Within HSE06@PBE, NaGeI3 in Pm-3m is found to have a computed E$_{g}$^dir of 0.615 eV.
C15 V$_{2}$Ta in No. 227 was studied in LDA, where its D(E) averaged from about 0.2 eV below to about 0.2 eV above E$_{F}$ equals 1.296 states/eV per atom.
Within PBE, cubic GaSb (uniaxial strain ∥ [110]: +3%) (remark: without LO-TO splitting) is found to have a highest-frequency Γ mode without LO–TO splitting of 209 1/cm. In experiments on GaSb (F-43m), the highest zone-centre phonon is 226 cm⁻¹ (by Raman scattering, on a bulk sample).
Within PBE, Sn$_{2}$CuAgNi$_{4}$ in No. 123 (+2.25% [100]/[001] shear strain) is found to have a D(E) averaged from about 0.2 eV below to about 0.2 eV above E$_{F}$ of 0.596 states/eV per atom, an E$_{strain}$ of 1.711 meV per atom and a shear stress τ of 1.788 GPa.
CaPb$_{2}$I$_{6}$ in No. 156 (under biaxial strain of +0.75% in the (0001) plane) was studied in r²SCAN+D3(BJ), where its computed E$_{g}$^dir equals 2.713 eV.
Within PBE, calcite-type VBO$_{3}$ in No. 167 (non-spin-polarized) is found to have a mean atomic volume of 8.9 Å³ per atom. In experiments on VBO3 (R-3c), the volume is 8.64 Å³/atom (diffraction).
Within r²SCAN, CuPbNa$_{2}$Br$_{6}$ in No. 225 is found to have a mean atomic volume of 32.0 Å³ per atom.
Within GW (G0W0@LDA), NbYO$_{4}$ in No. 115 is found to have a computed band gap E$_{g}$ of 2.94 eV. As measured, NbYO4 (monoclinic fergusonite, C2/c) has a band gap of 4.55 eV (powder, UV-vis diffuse reflectance).
AuCu3-type Sn$_{3}$Y (uniaxial strain ∥ [111]: -3.6%) was studied in r²SCAN, where its lowest q = 0 optical phonon frequency ν$_{opt}$ (minus sign if imaginary) equals 63.95 1/cm.
Within PBE, AgCu3Ni2Sn2 in Amm2 is found to have a lattice parameter a of 4.389 angstrom, a unit-cell edge length b of 5.699 angstrom, a lattice parameter c of 9.478 angstrom, a volumetric mass density of 9.153 g/cm3, a mean distance to the closest neighbouring atom of 2.642 angstrom and a min. Cu–1NN distance of 2.570 angstrom.
NbMo in Cmm2 (-0.5% biaxial strain in the (001) plane) was studied in PBEsol, where its mean atomic volume equals 16.2 Å³ per atom.
Within PBE+D3(BJ), PtVS$_{4}$ in No. 10 is found to have a lattice parameter a of 5.107 angstrom, a unit-cell edge length b of 3.410 angstrom, a lattice parameter c of 5.990 angstrom, a volumetric mass density of 5.957 g/cm3, a mean distance to the closest neighbouring atom of 2.377 angstrom and a conventional unit cell angle β of 90.08 degrees.
Within PBEsol, NbV$_{2}$N$_{3}$ in No. 187 (remark: doubtful) is found to have a D(E) averaged from about 0.2 eV below to about 0.2 eV above E$_{F}$ of 0.162 states/eV per atom.
BiSbSe$_{2}$Te in No. 160 was studied in PBE+D3(BJ), where its elastic stiffness coefficient c$_{13}$ equals 26.33 GPa, its elastic stiffness coefficient c$_{33}$ equals 47.82 GPa, its elastic stiffness coefficient c$_{44}$ equals 33.17 GPa and its Voigt-Reuss-Hill Poisson ratio ν$_{VRH}$ equals 0.243.
InAg$_{2}$ in No. 194 (under 2.5 GPa) was studied in PBE, where its relative change in volume ΔV/V$_{0}$ equals -3.123 %.
CrWNbN$_{3}$ in No. 156 was studied in LDA (remark: not the ground state; doubtful: it includes the strain energy of another functional's geometry), where its heat of formation equals -0.95 eV per atom.